Simulation summary

HfTiCo2Cu2Al2 in P-4m2 by r2SCAN+SOC -> density of states within about 0.4 eV of the Fermi level 0.679 states/eV per atom
L10 AlTi, Mo_Ti defect, 1 out of 16 by DFT (r2SCAN) -> density of states within about 0.4 eV of the Fermi level 0.765 states/eV per atom
CrNa2KO4 in No. 121 by PET-OMat-S (machine-learned potential) (remark: without LO-TO splitting) -> top optical phonon 750 cm-1
Sn2Se3 in R-3m, sheet, 1 layer by DFT-LDA -> density of states within about 0.2 eV of the Fermi level 0.416 states/eV per atom
pyrite IrO2, H_O defect, x_H = 6.25% by DFT (r2SCAN) -> density of states within about 0.4 eV of the Fermi level 0.562 states/eV per atom
rock-salt SrTe by PBEsol+D3(BJ) -> volume 34.5 Å³/atom
MgBeSe2 in Cm, (010) surface, 7.7 Å film by r2SCAN+D3(BJ)-ATM -> calculated band gap 3.54 eV
SnPtRhSc in No. 119, (100) facet, film 4.2 angstroms in thickness by r2SCAN+D3(BJ) -> surface energy 1.70 J/m2
tetragonal NbCeO4 by DFT (PBEsol) -> lattice constant a 5.309 Å, lattice constant c 11.21 Å, density 6.242 g/cm³, mean distance to the nearest neighbour 1.969 Å, shortest distance between two atoms 1.879 Å
TiSr2O3F2 in No. 129, (100) facet, film 5.6 angstroms in thickness by hybrid DFT (HSE06) -> calculated band gap 4.50 eV; vs observed: bulk TiSr2O3F2 (P4/nmm): band gap = 3.36 eV (powder, 295 K, diffuse reflectance)
Al2GaInHf8N4 in No. 44 by GAM -> density of states within about 0.4 eV of the Fermi level 0.333 states/eV per atom
AlCl3, 2D sheet by mBEEF -> ionization energy 8.60 eV
Al4Bi2O9 in No. 55 by SevenNet-l3i5 (machine-learned potential) -> energy of formation -2.45 eV/atom
ScZrGa4 in Imm2 by DFT (r2SCAN) -> density of states within about 0.4 eV of the Fermi level 0.381 states/eV per atom
VMoTa2S8 in No. 25, Cl_S defect (next to 2 Ta and 1 V), x_Cl = 12.5% by HSE06+D3(BJ) (remark: doubtful: the cell isn't fully relaxed) -> density of states within about 0.4 eV of the Fermi level 0.249 states/eV per atom, spin polarisation near the Fermi level -13.51 %, net spin moment of the cell 1.02 μB, largest spin moment on one atom 1.071 μB
TaHf2S2Se4 in No. 156, neutral v_Ta defect, 36 atoms per supercell by rev-vdW-DF2 -> density of states within about 0.4 eV of the Fermi level 0.212 states/eV per atom